DFT results

1. BaSrRu2O6 (space group Imm2), +1% biaxial strain in the (001) plane: SevenNet-0 (machine-learned potential) cell volume per atom 13.2 A^3/atom
2. cubic perovskite LiNbO3: r²SCAN cell volume per atom 12.1 A^3/atom; vs lab value: LiNbO3 (R3c): volume = 10.62 Å³/atom (300 K, diffraction)
3. orthorhombic Ta2WGe6 (space group C222, no. 21), uniaxial strain ε = -4.5% along [100]: MACE-MPA-0 (machine-learned potential) cell volume per atom 15.5 A^3/atom
4. B20 CoSi: GGA-PBE cell volume per atom 10.8 A^3/atom
5. tetragonal RuCo2PdSi8 (space group P4/mmm, no. 123): GGA-PBE cell volume per atom 14.2 A^3/atom
6. rhombohedral YScGa2N4 (space group R-3m, no. 166): LDA cell volume per atom 10.8 A^3/atom
7. orthorhombic CdHg3S2Te2 (space group Cmm2, no. 35): SevenNet-0 (machine-learned potential) cell volume per atom 31.7 A^3/atom
8. orthorhombic ordered Hf0.75Zr0.25O2 (space group Immm, no. 71): GGA-PBE cell volume per atom 12.8 A^3/atom
9. GeTiO4 (space group P312): GGA-PBEsol cell volume per atom 21.4 A^3/atom
10. orthorhombic Ta2CrC3 (space group Immm, no. 71): GGA-PBEsol cell volume per atom 10.3 A^3/atom
11. Mg3ZnS4 (space group Cm): GGA-PBEsol cell volume per atom 21.7 A^3/atom
12. monoclinic SnCl4 (space group P2/c, no. 13): SevenNet-0+D3(BJ) (machine-learned potential) cell volume per atom 26.9 A^3/atom
13. trigonal HfNb2Mo3N6 (space group P3m1, no. 156): GGA-PBEsol cell volume per atom 10.3 A^3/atom
14. brookite TiO2 (space group Pbca), +1.6% biaxial strain in the (010) plane: GFN1-xTB (tight binding) cell volume per atom 9.8 A^3/atom; vs lab value: unstrained TiO2 (Pbca): volume = 10.72 Å³/atom (diffraction)
15. hexagonal Ag2GaBC2 (space group P-6m2, no. 187): SevenNet-0 (machine-learned potential) cell volume per atom 11.9 A^3/atom
16. quartz (SiO2) (space group P3_221, no. 154): PET-OMAD-S (machine-learned potential) cell volume per atom 12.9 A^3/atom; vs lab value: volume = 12.56 Å³/atom (diffraction)
17. ScInN2 (space group C2/m), -1% biaxial strain in the (001) plane: PET-MAD-S 1.6 (machine-learned potential) cell volume per atom 11.8 A^3/atom
18. tetragonal Sc2BC2 (space group I4/mmm, no. 139): GGA-PBEsol cell volume per atom 11.5 A^3/atom
19. Ruddlesden–Popper Sr3V2O7, uniaxial strain ε = -2% along [001]: GGA-PBEsol cell volume per atom 12.0 A^3/atom
20. orthorhombic TiAlAs (space group Fdd2, no. 43), +2.4% (001) biaxial strain: PET-MAD-S 1.6 (machine-learned potential) cell volume per atom 16.5 A^3/atom
21. monoclinic Co2Ni2SiGe (space group Pm, no. 6), uniaxial strain ε = +0.75% along [001]: GGA-PBE cell volume per atom 11.4 A^3/atom
22. KBiO2 (space group R-3m): revPBE+D3(BJ) cell volume per atom 17.5 A^3/atom; vs lab value: KBiO2 (C2/c): volume = 18.92 Å³/atom (diffraction)
23. orthorhombic MoCo2B4 (space group Immm, no. 71), +3% (010) biaxial strain: AM05 cell volume per atom 8.3 A^3/atom; vs lab value: unstrained MoCo2B4 (Immm): volume = 8.34 Å³/atom (diffraction)
24. trigonal MnZn5O6 (space group P3m1, no. 156), uniaxial strain ε = -1.5% along [11-20]: rigid-ion Morse (force field) cell volume per atom 11.9 A^3/atom